We ran DFT-PBEsol on calcium silicon nitride (CaSiN$_2$) (space group #64) and found that its average volume per atom is 12.4 Å³/atom. When CaSiN2 (Pbca) is measured, the volume is 12.11 Å³/atom (150 K, diffraction).
When AlB$_4$N$_5$ (space group #44) is calculated with PET-OMat-S (machine-learned potential), the average volume per atom is 6.8 Å³/atom.
When Zn2Sn2As3Sb (space group C2) is calculated with HISS, the average volume per atom is 26.4 Å³/atom.
When D022 TaPd$_3$ (space group #139) (+2.4% uniaxial strain along [100]) is calculated with DFT-PBEsol, the average volume per atom is 15.0 Å³/atom. As measured, unstrained TaPd3 (I4/mmm) has a volume of 15.01 Å³/atom (diffraction).
When Ga$_4$InSb$_5$ (space group #44) is calculated with DFT-PBEsol, the average volume per atom is 29.7 Å³/atom.
We ran r2SCAN+D3(BJ) on HfZr$_2$S$_2$Se$_2$Te$_2$ (space group #8) (+2.4% biaxial strain in the (001) plane) and found that its average volume per atom is 27.9 Å³/atom.
When LiAlI4 (space group I-4) (-0.5% biaxial strain in the (100) plane) is calculated with r2SCAN+D3(BJ)-ATM, the average volume per atom is 38.9 Å³/atom.
We ran OFR2 on silver aluminum selenide (AgAlSe$_2$) (space group #194) and found that its average volume per atom is 22.8 Å³/atom. In experiments on AgAlSe2 (I-42d), the volume is 23.83 Å³/atom (diffraction).
We ran MACE-MPA-0 (machine-learned potential) on SrPdZn2In (space group Imm2) and found that its average volume per atom is 22.5 Å³/atom.
We ran DFT-r2SCAN on IrAl$_5$ (space group #47) (+0.8% biaxial strain in the (010) plane) and found that its average volume per atom is 15.0 Å³/atom.
We ran MACE-MPA-0 (machine-learned potential) on Zn3Al2S5Se (space group R3) (-1% biaxial strain in the (0001) plane) and found that its average volume per atom is 21.6 Å³/atom.
We ran BEEF-vdW on scheelite yttrium niobate and found that its average volume per atom is 12.8 Å³/atom. When YNbO4 (C2/c) is measured, the volume is 12.36 Å³/atom (diffraction).